Simulation summary

At the r²SCAN+D3(BJ) level, a neutral Hf vacancy (site 1 of 2) in Hf2Ta2SSe7 (space group P3m1) (36-atom cell) shows an average outward movement of the atoms coordinating the defect site of 0.365 Å and a largest displacement of a host atom of 0.871 Å.
At the DFT (PBEsol) level, tetragonal CrPd₄ (space group I4/m) (remark: not the ground state) shows an isotropic aggregate V_S of 2.385 km/s and an elastic-constant Debye temperature T_D of 328.9 K.
According to DFT (r2SCAN), orthorhombic WS₂O (space group Cmme) has a nearest-neighbor distance averaged over S atoms of 2.230 Å.
At the hybrid DFT (HSE06) level, the hexagonal U₃O₈(10-10) surface (11.7 Å film) shows a maximum atom-resolved spin moment of 0.850 μ_B.
At the hybrid DFT (HSE06) level, monoclinic W₂Co₂NiRh (space group C2) shows a D(E) averaged from about 0.4 eV below to about 0.4 eV above E_F of 0.569 states/eV per atom.
According to DFT (r2SCAN), a V_Ni[0] center in cubic Ni₄AuIn (space group F-43m) (24-atom cell) has a D(E) averaged from about 0.4 eV below to about 0.4 eV above E_F of 0.857 states/eV per atom and a maximum atom-resolved spin moment of 0.587 μ_B.
At the r²SCAN+rVV10 level, an Ag_Fe center in monoclinic LiFeMoO₄Cl (space group P2₁/m) (1 in 4) shows a total spin moment per cell of 13 μ_B and a maximum atom-resolved spin moment of 3.747 μ_B.
According to DFT (LDA), a Sbᵢ[0] center in tetragonal ordered Ga₀.₄Al₀.₆Sb (space group I-4m2) (30-atom cell, from the pure elements) (remark: doubtful: it includes the strain energy of another functional's geometry) has an energy of formation of 3.08 eV.
According to DFT (r2SCAN), a Cr_Mn center in cubic TiVWMn (space group F-43m) (1 in 8) has a substitutional energy of 0.28 eV.
According to DFT (r2SCAN), Cs2Ag2TiS4 (space group P42/mcm) has a lattice constant a of 6.058 Å and a c of 13.80 Å. As measured, it has a = 6.024, c = 13.566 Å (153 K, diffraction).
At the MACE-MPA-0 (machine-learned potential) level, O substituting for N (next to 3 Ca and 3 Zr) in Ca4Zr3TaN8 (space group R-3m) (1 in 16) shows a substitutional energy of -2.75 eV.
At the PET-MAD-S 1.6 (machine-learned potential) level, rhombohedral InAl₃P₂Sb₂ (space group R3m) shows an enthalpy of formation of -0.37 eV/atom.
According to DFT (PBEsol), NiCu5Al6 (space group Cmmm) has a volume per atom of 12.7 A^3/atom.
At the DFT (r2SCAN) level, a V_La[0] center in hexagonal BaLaTe₂ (space group P6₃/mmc) (32-atom cell) shows a D(E) averaged from about 0.4 eV below to about 0.4 eV above E_F of 0.417 states/eV per atom.
At the TM level, the tetragonal GaGe₂Bi(110) surface (space group I-42d) (4.2 Å film) (remark: doubtful: it includes the strain energy of another functional's geometry) shows a surface energy of 0.65 J m-2.
According to MACE-MPA-0 (machine-learned potential), a vanadium atom occupying a Cr lattice site (site 1 of 2) in trigonal MoCrC₂ (space group P-3m1) (1 in 8) has a substitutional energy of -0.88 eV.